Computed values

crystal, symmetry, system, method, result, experiment
PoO2, "Pbcn, orthorhombic", NM calculation, r2SCANh, computed least direct gap 3.49 eV; density 8.55 g/cm³, PoO2 (Fm-3m): density 8.9 g/cm³
cubic SrF2, -, -, r2SCAN0, computed band gap 10.2 eV, -
NiPd2F9, "P321, trigonal", -, r2SCAN+U, density 4.78 g/cm³; energy above competing phases 85 meV/atom, -
Au2ICl3, P3112, -, r2SCAN, energy of formation -0.3 eV per atom, -
CrVWO6, "P-31c, trigonal", -, PBE, density 6.75 g/cm³; energy above competing phases 74 meV/atom; cohesive energy 6.15 eV/atom; states at Fermi level 0.36 per eV per atom, -
TlAtF6, Cmme, -, G0W0 with spin-orbit coupling, computed band gap 4.7 eV, -
Ni3V2S6, C2/m, -, r2SCAN, volume 15 Å³ per atom, -
GdPd2S, "Cmcm, orthorhombic", -, r2SCAN, shear modulus 28 GPa; Young's modulus 76 GPa, -
RbPtCrF6, "F-43m, cubic", -, "r2SCAN+U fit to orders, mean field", mean-field Curie temperature by the fit to orders 323 K, -
RbAuHfTe3, P-1, -, r2SCAN+rVV10, energy of formation -0.9 eV per atom, -
K2Y3Te4, "P-3m1, trigonal", -, r2SCAN+rVV10, volume 36 Å³ per atom, -
Tc3Rh, "Pmm2, orthorhombic", -, r2SCAN, bulk modulus 320 GPa, -
GeSb2O6, "P312, trigonal", -, PBE, energy of formation -1.4 eV per atom, -
Li2ThN2, "P-3m1, trigonal", -, HSE06+D3, computed band gap 3.2 eV, -
V2O5, "Fdd2, orthorhombic", -, HSE06, computed least direct gap 4.17 eV, "V2O5 (Pmmn): smallest direct gap 2.3 eV (powder, diffuse reflectance)"
TiRuAs, Ima2, -, r2SCAN+rVV10, volume 15 Å³ per atom, -